First-principles data

## ScInSe2 in R-3m, rhombohedral, substitutional magnesium impurity at the scandium site
the study of a defect (r2SCAN+rVV10, against HSE06's band edges) results
defect's formation energy in mid-gap, under the growth that favours it: -0.17 eV

## Ba2C in C2/m
DFT-r2SCAN results
volume: 39.8 Å³ per atom

## Bi2AlS4Br in Pm, monoclinic
r2SCAN+D4 results
formation energy: -0.68 eV per atom

## ZrNb5C5 in C2/m, dilute S solute
DFT-r2SCAN results
heat of solution of S on C's site: -0.70 eV
heat of solution of S on C's site at saturation: 2.48 eV
change of volume by one atom of S on C's site: 10.5 Å³

## double perovskite Sr2ZnUO6(011) surface
DFT-r2SCAN results
remark: may be polar
surface energy: 1.41 J/m²

## molybdenum(V) oxide in P4/n, tetragonal
r2SCAN+U results
calculated least direct gap: 0.84 eV

## Zn11GeMo12O48 in C2, monoclinic, spin-restricted
r2SCANh results
formation energy: -1.94 eV per atom

## double perovskite La2NiIrO6
r2SCAN+U results
magnetic moment: 0.10 μB per atom

## Hf2Zr8NiSb5 in I422, tetragonal
DFT-r2SCAN results
formation energy: -0.71 eV per atom

## Ag2MgSiO4 in Pc, monoclinic
DFT-HSE06 results
mass that the first step gives off as O2: 4.8 %

## Rb2Tl2V2O7 in P-3m1, trigonal
DFT-HSE06 results
calculated least direct gap: 3.29 eV

## Ca16MnV15O48 in P-1, triclinic
r2SCAN+U results
largest atomic moment: 2.48 μB
magnetisation: 0.16 T
lead of parallel spins over the best other order: -6 meV per magnetic atom

## TiBe8Sn7As12P4(021) surface in P1, triclinic
DFT-r2SCAN results
surface energy: 0.92 J/m²

## Ag2CdGeTe3Se in P1, triclinic
a fit to the RPA's screening (on r2SCAN's bands) results
inverse range of the screening: 1.16 Å⁻¹

## Mn2Fe3Ga3 in C2/m, (001) surface
DFT-r2SCAN results
surface energy: 1.48 J/m²

## ScIr3B in Pm-3m, cubic
r2SCAN+rVV10 results
volume: 13.8 Å³ per atom
experiment: volume 12.79 Å³/atom (diffraction)

## Lu2TiO5 in Ama2, orthorhombic
DFT-HSE06 results
magnetic moment: 0.00 μB per atom

## Nb4CoSi in P4/mcc, (332) surface, no spin
DFT-PBEsol results
work function: 4.31 eV

## CrMo31O48 in R3
r2SCAN+U results
shear modulus: 61 GPa
Young's modulus: 165 GPa

## ZnSnAsP in Cc
DFT-HSE06 results
calculated least direct gap: 1.14 eV
calculated band gap with spin-orbit coupling: 1.09 eV

## Sr2Co2O5 in Cc, monoclinic
DFT-r2SCAN results
bulk modulus: 105 GPa

## Sr2GaIrO6 in C2/m, monoclinic, neutral oxygen vacancy
DFT-r2SCAN results
change of the net moment by a vacancy: -2 μB

## ramsdellite titania(101) surface
DFT-r2SCAN results
ionization energy: 7.93 eV
experiment: TiO2 (I41/amd): ionisation energy 8.07 eV ((101) face, photoelectron spectroscopy)

## CaAuBi in F-43m, cubic, compare: mixture
LDA against the same mixture relaxed again results
energy in LDA above the mixture of its competing phases: -103 meV per atom